DFT results

Calculations on In<sub>4</sub>GaAlAs<sub>6</sub> (P3m1) with SCAN+rVV10 (remark: doubtful: the gap is so narrow that the bands may be crossed or inverted) yield a calculated band gap of 0.08 eV.
With GW (G0W0 from HSE06), we obtain for tetragonal lanthanum niobate (+3% [001] uniaxial strain, lateral dimensions fixed) a calculated band gap of 6.55 eV. Measurements on LaNbO4 (C2/c) find an optical gap of 4.35 eV (from a fit that allows for excitons, at an unstated temperature, by diffuse reflectance, on a powder).
Calculations on Ga₂HgPdLa (No. 119) with r2SCAN+SOC yield a calculated band gap of 0.00 eV.
Calculations on Bi<sub>4</sub>Te<sub>3</sub>S<sub>3</sub> (Pmn2<sub>1</sub>) (+0.75% [010]/[100] shear strain) with rVV10 yield a calculated band gap of 0.60 eV. Experiment gives unstrained Bi2Te1.5S1.5 (alloy, R-3m) a band gap of 0.2 eV (ARPES at 10-80 K).
With HSE06, we obtain for Ca3PBr3 (Pm-3m) (-1.5% uniaxial strain along [001]) a calculated band gap of 2.46 eV.
Calculations on SnB<sub>2</sub>TiO<sub>6</sub> (R-3) (under biaxial strain of -0.8% in the (11-20) plane) with HISS yield a calculated band gap of 3.56 eV.
Calculations on Li<sub>2</sub>SnSSe<sub>2</sub> (Imm2) with LC-ωPBE yield a calculated band gap of 6.61 eV.
Calculations on In<sub>2</sub>Bi<sub>3</sub>SbTe<sub>2</sub> (P1) with HSE06 yield a calculated band gap of 0.00 eV.